formula & space group & system & theory & remark & result & experimental value \\
\hline
hexagonal molybdenum phosphide & - & +0.75% shear strain between [11-20] and [1-100] & DFT-r2SCAN & - & calculated band-gap energy 0.00 eV & unstrained MoP (P-6m2): band gap = 0 eV (a metal, no gap) \\
In$_{3}$Al$_{2}$P$_{3}$As$_{2}$ & R3m & - & PET-OMat-S (machine-learned potential) & - & isotropic shear modulus μ (Hill approximation) 33.67 GPa; E$_{Hill}$ 85.35 GPa; elastic stiffness coefficient c$_{11}$ 111.1 GPa; elastic stiffness coefficient c$_{12}$ 39.03 GPa; elastic stiffness coefficient c$_{13}$ 31.71 GPa; elastic stiffness coefficient c$_{33}$ 123.5 GPa & - \\
Zr$_{3}$AlC & Pm-3m & - & HISS & - & mean atomic volume 18.2 Å^3/atom & - \\
rock-salt vanadium carbide & - & - & DFT-HSE06 & - & mean atomic volume 8.7 Å^3/atom & volume = 9.14 Å³/atom (diffraction) \\
BaPt2Li4 & I4/mmm & - & SCAN & - & formation energy per atom -0.46 eV/atom & - \\
IrPS & P213 & - & DFT-HSE06 & - & ω$_{max}$(Γ) of the simulation cell 493.3 cm-1 & - \\
Li2BaSiO4 & I-42m & - & DFT-PBEsol & - & isotropic shear modulus μ (Hill approximation) 36.58 GPa; E$_{Hill}$ 96.62 GPa; elastic stiffness coefficient c$_{11}$ 143.8 GPa; elastic stiffness coefficient c$_{12}$ 76.32 GPa; elastic stiffness coefficient c$_{13}$ 59.90 GPa & - \\
V$_{2}$O$_{5}$ (vanadium pentoxide) & P-1 & +2% uniaxial strain along [100], other dimensions held & rVV10 & - & lowest optical phonon frequency at Γ (imaginary shown as negative) 72.91 cm-1 & - \\
AuAlSe$_{2}$ & P4$_{2}$/m & - & RS-DDH & - & calculated band-gap energy 4.00 eV & - \\
RhPt$_{5}$ & Cmmm & - & MACE-MPA-0 (machine-learned potential) & - & compression modulus 246 GPa & - \\
Li4AgAu3O4 & C2/m & - & DFT-PBEsol & doubtful & mean electronic dielectric constant ε$_{∞}$ 8.742; static refractive index n(0) averaged over directions 2.957 & - \\
Ba$_{4}$BiTaO$_{8}$ & Cmmm & - & rev-vdW-DF2 & - & calculated band-gap energy 2.13 eV & - \\